DFT results

- HfSi$_5$Ge$_6$ (space group C2): SevenNet-l3i5 (machine-learned potential) arithmetic mean of the Voigt and Reuss shear moduli 20.57 GPa, Hill-averaged Young's modulus 56.44 GPa, VRH Poisson's ratio 0.372, isotropic aggregate V$_P$ 4.684 km s⁻¹, polycrystalline transverse sound velocity 2.116 km s⁻¹, Debye temperature from elastic wave velocities 250.8 K
- TaNbO5 (space group Pmc21), -0.75% biaxial strain in the (001) plane: DFT (PBEsol) (remark: doubtful) reciprocal of the direction-averaged inverse hole effective mass 4.725 mₑ
- Sn2GeSi (space group Pmm2): GFN1-xTB (tight binding) (remark: without LO-TO splitting) highest-frequency Γ mode without LO–TO splitting 345 cm^-1
- AgIn (space group P-6m2), +2.25% uniaxial strain along [11-20]: PET-MAD-S 1.6 (machine-learned potential) E(ε) − E(0) 0.873 meV atom⁻¹, σ$_{uniaxial}$ (tensile > 0) 0.592 GPa
- LiCdC$_{12}$ (space group P6/mmm): GFN1-xTB (tight binding) density of states N(E) averaged over approximately E$_F$ ± 0.4 eV 0.104 states/eV per atom, arithmetic mean of the Voigt and Reuss shear moduli 67.43 GPa, Hill-averaged Young's modulus 169.0 GPa, c$_{11}$ 681.9 GPa, c$_{12}$ 188.8 GPa, c$_{13}$ 2.44 GPa
- ordered Ga$_{0.75}$Al$_{0.25}$N (space group P3m1), +1.6% uniaxial strain along [0001]: PBEsol+D3 reciprocal of the direction-averaged inverse hole effective mass 0.488 mₑ, E(ε) − E(0) 3.124 meV atom⁻¹, σ$_{uniaxial}$ (tensile > 0) 5.678 GPa
- Li2NaAs (space group Fm-3m): DFT (PBE) (remark: without LO-TO splitting) highest-frequency Γ mode without LO–TO splitting 319 cm^-1
- K$_2$SrC$_2$O$_6$ (space group R-3m): DFT (PBEsol) formation enthalpy -2.07 eV per atom
- CuNi (space group P-6m2), at 5 GPa: DFT (PBE) dilatation ΔV/V -2.727 %
- RuIrSi$_4$ (space group R-3m): DFT (PBE) (remark: doubtful) cell length a 4.018 Å, unit cell dimension c 19.86 Å
- rock-salt TiN, -0.8% uniaxial strain along [111]: DFT-LDA volume 9.1 A^3/atom [expt.: unstrained TiN (Fm-3m): volume = 9.49 Å³/atom (diffraction)]
- MnPS$_3$ (space group C2/m), -4.5% uniaxial strain along [100], other dimensions held: DFT-LDA maximum site-projected spin moment 3.930 Bohr magnetons [expt.: unstrained MnPS3 (monoclinic layered, antiferromagnetic, C2/m): ordered moment = 4.43 μB (for Mn, neutron powder diffraction)]
- TiNbO$_4$ (space group Cmmm): DFT (PBE) density of states N(E) averaged over approximately E$_F$ ± 0.2 eV 0.562 states/eV per atom
- Sn$_3$SeTe$_2$ (space group P-3m1): PET-OMAD-S (machine-learned potential) volume 29.3 A^3/atom
- ordered ScIn$_{0.5}$Ga$_{0.5}$Se$_3$ (space group R3), +3% biaxial strain in the (0001) plane: GW (G₀W₀@PBE) calculated lowest direct band-gap energy E$_{dir}$ 1.272 eV
- CdHgS2 (space group P3m1), +2% uniaxial strain along [0001], other dimensions held: DFT (PBE) E(ε) − E(0) 2.755 meV atom⁻¹, σ$_{uniaxial}$ (tensile > 0) 1.659 GPa
- chalcopyrite CuBS$_2$, +1% biaxial strain in the (001) plane: DFT-LDA volume 13.6 A^3/atom
- Re4S3Se5 (space group P3m1): PBE+D3(BJ) volume 18.0 A^3/atom
- MoReS$_4$, ultrathin sheet, +1% uniaxial strain along a shortest lattice vector, other dimensions held: DFT-LDA work function φ 4.71 eV
- ordered Cd$_{0.5}$Zn$_{0.5}$S$_{0.5}$Se$_{0.5}$ (space group P3m1), -2.4% biaxial strain in the (0001) plane: PBE+D3(BJ) E(ε) − E(0) 9.397 meV atom⁻¹, half-trace of the in-plane stress tensor (compression negative) -2.674 GPa
- MnAu (space group Pm-3m), +0.5% uniaxial strain along [001]: DFT-LDA ρ$_{calc}$ 13.97 g/cm³, average nearest-neighbor distance ⟨d$_{NN}$⟩ 2.689 Å, minimum first-shell coordination distance d$_{min}$ of Au 2.689 Å, longest Au–X distance (X = first-shell neighbor) 2.689 Å, ⟨ε$_⊥$⟩ -0.244 %
- Bi$_2$RuAlO$_6$ (space group P4/mmm): DFT (r2SCAN) density of states N(E) averaged over approximately E$_F$ ± 0.2 eV 0.236 states/eV per atom
- PdNiSi (space group F-43m): DFT (PBE) formation enthalpy -0.16 eV per atom
- GaSb3N4 (space group P-43m): DFT (PBE) ρ$_{calc}$ 5.950 g/cm³, average nearest-neighbor distance ⟨d$_{NN}$⟩ 2.137 Å, cell length a 5.156 Å, mean bond length between the Sb site and its 4 nearest neighbours 2.305 Å